Measurements on ZrTiO4 (alloy, Pbcn) find a formation enthalpy of -2024 kJ/mol (298 K, oxide-melt solution calorimetry).
Q: What does DFT-PBEsol give for zirconium titanium oxide (ZrTiO4) in I-4m2, no. 119?
A: The heat of formation is -3.31 eV/atom.

Q: What does DFT-PBE give for tin silicide (SnSi7) in P-43m, no. 215?
A: The heat of formation is 0.08 eV/atom.

Q: What does DFT-PBE give for lead tin selenide (PbSnSe2) in P4/nmm, no. 129?
A: The heat of formation is -0.49 eV/atom.

Q: What does DFT-PBE give for TiVCo2Si2 in P21/m (remark: doubtful: it includes the strain energy of another functional's geometry)?
A: The heat of formation is -0.63 eV/atom.

Task: estimate the DFT-PBE result for In4AsPSb2 in Pm, no. 6.
Answer: heat of formation -0.15 eV/atom

Task: estimate the RPBE result for SnSiGe2 in I-42d (remark: doubtful: it includes the strain energy of another functional's geometry).
Answer: heat of formation 0.08 eV/atom

Task: estimate the DFT-PBEsol result for HfZrN2 in P-6m2.
Answer: heat of formation -1.93 eV/atom

Task: estimate the PET-OMAD-S (machine-learned potential) result for molybdenum rhenium sulfide (MoReS4) in Cm, no. 8 (remark: doubtful: it includes the strain energy of another functional's geometry).
Answer: heat of formation -0.68 eV/atom